First-principles data

cubic tungstia [Pm-3m] was studied in r2SCAN, where its volume per atom equals 13.7 Å^3/atom. In experiments on WO3 (P21/c), the volume is 13.24 Å³/atom (diffraction).
Within PBE, tetragonal Hf4Ni3Sb2As6 [P-4m2] is found to have a lattice parameter a of 3.921 Å and a c of 17.57 Å.
Within r2SCAN+rVV10, TlGaSSe [P-6m2] is found to have an E_f of -0.45 eV/atom.
Within r2SCAN, TiTaMoSi6 [P2] is found to have a ρ of 6.543 g/cm^3, a nearest-neighbor distance averaged over all atoms of 2.533 Å, a lattice parameter a of 4.702 Å, a b lattice parameter of 6.501 Å, a c of 4.717 Å and an angle β between the conventional lattice vectors a and c of 119.7 degrees.